First-principles data

germanium carbide (GeC) (Imm2, no. 44) | r²SCAN | cell length a: 3.235 angstrom | unit-cell parameter b: 9.559 angstrom | c lattice constant: 4.718 angstrom | mass density: 5.780 g/cc | average nearest-neighbor distance: 1.799 angstrom
HfZrS4 (C2/m, no. 12), -4.5% strain applied along the [010] axis | r2SCAN+D3(BJ) | strain energy per atom: 22.38 meV atom⁻¹ | longitudinal stress in uniaxial tension (+) or compression (−): -7.076 GPa
MgCuVO4 (Cmcm, no. 63) | HSE | theoretical E_gap: 2.6 eV
Ti5Ru (Cmmm, no. 65), +3% strain along the [100] axis, no transverse cell relaxation | GGA-PBEsol | lowest zone-center optical phonon frequency (negative if imaginary): 106.2 cm-1
YTaO4 (I-4m2) | SCAN | heat of formation: -3.5 eV atom⁻¹; vs experimental value: YTaO4 (M' monoclinic, P2/c): formation enthalpy -2067 kJ/mol (powder, 298 K, oxide melt solution calorimetry with literature oxide enthalpies)
Ti3BC3 (P4/mmm, no. 123), in the Sc3BC3 lattice | r²SCAN | 300 K lattice-scattering resistivity in the basal plane: 49.13 uOhm cm | phonon-limited electrical resistivity ρ_c at 300 K: 149.5 uOhm cm | dimensionless electron–phonon coupling λ_el-ph: 0.585 | electronic MFP λ_e (T = 300 K): 4.858 nm
NaSr2LaSe4 (P2/m, no. 10), -1% isotropic strain within the (001) plane | HSE | theoretical minimum direct band gap: 2.232 eV
Na4RaP2 (R-3m), -2% uniaxial strain along [1-100] | HSE | theoretical minimum direct band gap: 1.328 eV | strain energy per atom: 1.971 meV atom⁻¹ | longitudinal stress in uniaxial tension (+) or compression (−): -1.224 GPa